First-principles data

HSE06@PBE predicts that RbAu₃S₂ (C2/m, monoclinic) has a computed Eg^dir of 2.285 eV.
PBE gives Fe₂CoNi (P4/mmm, tetragonal) an average volume per atom of 11 A^3/atom.
PBEsol predicts that TiO₂ (titanium dioxide) (P4₂/mnm, tetragonal) (cell parameters taken from SnO₂) has a Voigt–Reuss–Hill shear modulus of 74.23 GPa, an aggregate Young's modulus Y (VRH) of 173.9 GPa, a C11 of 135.1 GPa, a C12 of 23.05 GPa and a C13 of 80.81 GPa. In experiments on unstrained TiO2 (rutile, P42/mnm), the shear modulus is 113.1 GPa, the Young's modulus is 290 GPa, the C11 is 273 GPa (single crystal, 293 K), the C12 is 177 GPa (298 K) and the C13 is 149 GPa (single crystal, 293 K).
PBEsol predicts that SrNb₂C₂ (P2/m, monoclinic) (-1% isotropic strain within the (010) plane) has an average volume per atom of 17 A^3/atom.
PBE gives Ga₂SiO₅ (Pnnm, orthorhombic) (+1% (010) biaxial strain, out-of-plane dimension fixed) a ⟨dNN⟩ of 1.753 Å, a minimum first-shell distance around O of 1.652 Å and a distance from O to its farthest first-shell neighbor of 1.917 Å.
LDA predicts that MoPt (Pmma, orthorhombic) has a density of states within about 0.2 eV of the Fermi energy of 0.716 states/eV per atom and an avg. Fermi velocity vF of 3.775 10⁵ m/s.
PET-MAD-S 1.6 (machine-learned potential) gives BNbO4 (I41/amd) an average volume per atom of 9 A^3/atom. As measured, it has a volume of 8.81 Å³/atom (diffraction).
PBEsol predicts that InSc₄N₅ (R-3m, rhombohedral) has an average volume per atom of 11 A^3/atom.
MACE-MPA-0 (machine-learned potential) predicts that hexagonal close-packed nickel has a C44 of 68.85 GPa, a Poisson's ratio νH in the Hill approximation of 0.319, a longitudinal wave velocity of the polycrystalline aggregate of 5.937 km s⁻¹, an isotropic aggregate VS of 3.059 km s⁻¹ and a Debye characteristic temperature from elastic data of 460.0 K. Experiment gives Ni (Fm-3m) a Poisson's ratio of 0.3 (annealed), a longitudinal speed of sound of 6040 m/s, or 6.04 km/s (298 K), a transverse speed of sound of 3 km/s (approximate) and a Debye temperature of 390 K (295 K).
LDA predicts that Y₃LuO₆ (R3, rhombohedral) (+3.6% isotropic strain within the (0001) plane) has a harmonic mean of the directional hole effective masses of 1.196 m_e.
RPBE predicts that Mn2AgZn (P4/mmm) (remark: not the ground state) has a density of states within about 0.2 eV of the Fermi energy of 0.870 states/eV per atom, an avg. Fermi velocity vF of 3.484 10⁵ m/s, a spin polarization near the Fermi level of -65.55 % and a maximum spin magnetic moment on a single atom of 3.479 Bohr magnetons.
LDA predicts that thortveitite-type Cd2As2O7 (C2/m) (+1.5% biaxial strain in the (001) plane, other dimensions held) has a me* of 0.27 m_e.
PBEsol gives MgNiAsCl (P-6m2) (remark: doubtful) a net magnetization of 0.2 μ_B/atom.
vdW-DF-cx predicts that body-centered cubic tantalum has an average volume per atom of 18 A^3/atom. As measured, Ta (Im-3m) has a volume of 18.06 Å³/atom (diffraction).
PBE+D4 predicts that In₃AlPSb₃ (R3m, rhombohedral) has a density of states within about 0.2 eV of the Fermi energy of 0.431 states/eV per atom.
PBEsol gives YScAlN₃ (Imm2, orthorhombic) (pressure: 4 GPa) a computed bandgap of 0.4 eV.